Calculated properties

1. orthorhombic AlB₂N₃ (space group Fmm2, orthorhombic): r2SCAN+rVV10 (remark: without LO-TO splitting) highest zone-center phonon 1220 cm-1
2. trigonal tritin tetranitride (space group P31c, trigonal): PET-OMat-S (machine-learned potential) (remark: without LO-TO splitting) highest zone-center phonon 740 cm-1
3. tetragonal B₂S₂Te (space group I4₁md, tetragonal): PET-OMat-S (machine-learned potential) (remark: without LO-TO splitting) highest zone-center phonon 747 cm-1
4. half-Heusler AsCoTi, under 2.5 GPa: PET-OMat-S (machine-learned potential) (remark: without LO-TO splitting) highest zone-center phonon 284 cm-1
5. Pb2TiSnO6 (space group P4/mmm): SevenNet-l3i5 (machine-learned potential) (remark: without LO-TO splitting) highest zone-center phonon 702 cm-1
6. In5P4As (space group I-4): PET-OMat-S+D3(BJ) (machine-learned potential) (remark: without LO-TO splitting) highest zone-center phonon 334 cm-1
7. willemite-II trisilicon tetranitride, under 10 GPa: GGA-PBE (remark: without LO-TO splitting) highest zone-center phonon 950 cm-1 [measured: Si3N4 (beta, P63/m) at ambient pressure: highest zone-centre phonon 1045 cm⁻¹ (ceramic, 300 K, micro-Raman)]
8. orthorhombic germanium(IV) oxide (space group Pnma, orthorhombic): GGA-PBE (remark: without LO-TO splitting) highest zone-center phonon 874 cm-1 [measured: GeO2 (rutile, P42/mnm): highest zone-centre phonon 870 cm⁻¹ (single crystal, B2g, Raman)]